DFT results

| Crystal | Space group | System | observed | Method | Remark | Result |
|---|---|---|---|---|---|---|
| cubic TlMgLaMoO₆ | F4̄3m | - | - | PBE0@PBE | - | calculated bandgap 2.8 eV |
| monoclinic ordered Ta₀.₄Nb₀.₆N | Cm | -1% (001) biaxial strain | - | GGA-PBE | - | maximum distance from Nb to its first-shell neighbors 2.254 Å; (001) out-of-plane strain 0.624 % |
| monoclinic MnPSe₃ | C2/m | same cell size and shape as MnPS₃ | - | r2SCAN0 | - | total magnetic moment per atom 0.0 Bohr magnetons per atom |
| trigonal In₂GaAs₂Sb | P3m1 | - | - | GGA-PBEsol | - | lattice parameter a 4.309 Å; cell length c 21.24 Å; mass density 5.552 g cm⁻³; average distance from each atom to its closest neighbor 2.605 Å |
| rhombohedral KTiPCl | R3m | - | - | GGA-PBEsol | - | total magnetic moment per atom 0.2 Bohr magnetons per atom |
| Cr3Si-type Zr₃Hg | - | - | - | GGA-PBEsol | without LO-TO splitting | highest Γ-point phonon frequency 252 cm^-1 |
| orthorhombic cadmium tin telluride CdSnTe₂ | Cmmm | +3% shear, axes [010] and [001] | - | GGA-PBE | - | energy difference ΔE with respect to the unstrained lattice 1.329 meV per atom; shearing stress 0.461 GPa |
| orthorhombic In₂Ga₂SeTe₃ | Pmm2 | pressure: 3 GPa | - | GGA-PBEsol | - | maximum distance from Ga to its first-shell neighbors 2.938 Å; relative change in volume ΔV/V0 -4.872 % |
| tetragonal scandium gold carbide ScAuC₂ | P4/nmm | - | - | PET-OMat-S (machine-learned potential) | without LO-TO splitting | highest Γ-point phonon frequency 1458 cm^-1 |
| hexagonal vanadium nitride VN | P6₃/mmc | +0.5% (0001) biaxial strain | unstrained VN (Fm-3m): volume = 8.79 Å³/atom (diffraction) | GFN1-xTB (tight binding) | - | atomic volume 8 Å³/atom |
| tetragonal V₅CN₄ | I4/m | - | - | GFN1-xTB (tight binding) | without LO-TO splitting | highest Γ-point phonon frequency 526 cm^-1 |
| trigonal copper indium gallium oxide Cu₂InGaO₄ | P3̄m1 | +2.4% (0001) biaxial strain | - | PBE+D4 | - | calculated bandgap 0.4 eV |